Computed values

At the r2SCAN+D4 level, a neutral Cs vacancy in CsCuCdSe2 (C2/m) (30-atom cell, from the pure elements) (remark: doubtful: it includes the strain energy of another functional's geometry) shows a formation energy of 3.46 eV.
According to GGA-PBEsol, orthorhombic MoTlO$_{4}$ (molybdenum thallium oxide) (Cmmm) has a magnetic moment of 0.13 μB per atom.
According to r2SCAN+rVV10, monoclinic Sn$_{2}$GeCl$_{8}$ (P2$_{1}$/c) (remark: doubtful) has an electron effective mass of 2.31 electron masses.
According to r²SCAN, the (100) surface of holmium cobalt silicide (HoCo2Si2) (I4/mmm) (3.8 Å film) (remark: doubtful) has a work function of 4.22 eV.
According to HSE, a (10-10) film of Nb2RuAl3 (about 13 Å thick (on the ordered crystal's own axes), with Si for the outermost Al) has a work function of 4.05 eV.
According to DFT-LDA, triclinic Y$_{5}$SiSe$_{5}$ (P$\bar{1}$) has a density of states within about 0.4 eV of the Fermi level of 0.216 states/eV per atom.
At the DFT-LDA level, tetragonal YScSe$_{2}$ (yttrium scandium selenide) (P4/mmm) shows a density of states within about 0.4 eV of the Fermi level of 0.633 states/eV per atom.
At the r²SCAN level, a neutral Ga vacancy (site 1 of 3) in Mg6Ga5Al (Immm) (36-atom cell) shows a mean outward shift of the defect site's first shell of neighbours of -0.048 Å and a largest shift of a host atom of 0.349 Å.
According to GAM, Nb3FeNi (Fmmm) has a density of states within about 0.4 eV of the Fermi level of 1.208 states/eV per atom.
At the r²SCAN level, a silver-on-magnesium substitution (Ag$_\text{Mg}$) in monoclinic MgAl$_{2}$GeO$_{6}$ (C2/c) (substitution level 1/4) shows a calculated widest gap near the Fermi level of 3.045 eV and a calculated gap between filled and empty levels of 0.420 eV.
According to HSE, TlInTiF6 (Cm) has a calculated band gap of 4.12 eV.
According to r²SCAN, the trigonal LaNiO$_{6}$I(11$\bar{2}$0) surface (P312) (10.4 Å thick layer) has an ionization energy of 6.11 eV.
According to GGA-PBEsol, orthorhombic Ba$_{3}$OsRu$_{2}$Rh$_{3}$P$_{6}$ (F222) has a volume of 19.4 Å³ per atom.
At the r²SCAN level, the neutral zinc vacancy (V$_\text{Zn}$) in triclinic ZnTiO$_{3}$ (zinc titanium oxide) (P$\bar{1}$) (periodic cell with 30 atoms) shows a net spin moment of the cell of 2 μB and a largest spin moment on one atom of 0.746 μB.
At the HSE level, the neutral tin vacancy (V$_\text{Sn}$) (site 1 of 2) in monoclinic Pb$_{3}$Sn$_{2}$HgTe$_{6}$ (lead tin mercury telluride) (Pm) (24-atom cell, chemical potentials of the pure elements) (remark: doubtful: it includes the strain energy of another functional's geometry) shows a formation energy of 1.03 eV.
According to r2SCAN+SOC, the (101) surface plane of tetragonal Hf$_{2}$Ti$_{4}$In$_{2}$C (hafnium titanium indium carbide) (I4/mmm) (4.9 Å thick layer) has a work function of 3.90 eV.
At the GGA-PBEsol level, a tantalum-on-zirconium substitution (Ta$_\text{Zr}$) in monoclinic Rb$_{2}$Ag$_{2}$ZrS$_{2}$Se$_{2}$ (C2) (substitution level 1/4) shows a calculated widest gap near the Fermi level of 1.710 eV and a calculated gap between filled and empty levels of 0.000 eV.
According to r²SCAN, a neutral Ca-on-Rh antisite in Ca2Rh3P (R-3m) (24-atom cell) has a mean outward shift of the defect site's first shell of neighbours of 0.104 Å and a largest shift of a host atom of 0.240 Å.
According to PET-MAD-S 1.6 (machine-learned potential), Ga6AsN5 (P31m) has a bulk modulus of 158 GPa.
At the HSEsol level, an arsenic-on-nitrogen substitution (As$_\text{N}$) (6-fold site) in orthorhombic LaTaN$_{2}$O (Fmm2) (substitution level 1/16) shows a calculated widest gap near the Fermi level of 1.469 eV and a calculated gap between filled and empty levels of 1.469 eV. As measured, undoped LaTaN2O (C2/m) has a band gap of 1.99 eV (powder, diffuse reflectance).
According to HSEsol, a sheet of BaSeS (Cmcm) (3 layers) has an ionization energy of 5.11 eV.
At the HSEsol level, Rh substituting for Ga (site 1 of 2) in beta-Ga2Se3 (Cc) (8.33% Rh) (remark: doubtful) shows a calculated widest gap near the Fermi level of 0.843 eV. Measurements on undoped Ga2Se3 (β, Cc) find a band gap of 2.04 eV (77 K, indirect, electroabsorption).
At the r²SCAN level, the (001) surface plane of cubic NiBiSe (nickel bismuth selenide) (P2$_{1}$3) (6.1 Å thick layer) shows a mean distance to the nearest neighbour of 2.429 Å, a distance between the film's outermost nuclei of 5.170 Å and a shortest distance between two atoms of 2.294 Å.
At the HSE level, the (100) surface plane of monoclinic RuO$_{2}$ (ruthenium oxide) (C2/m) (13.8 Å thick layer) (remark: doubtful: it includes the strain energy of another functional's geometry) shows a surface energy of 1.25 J/m².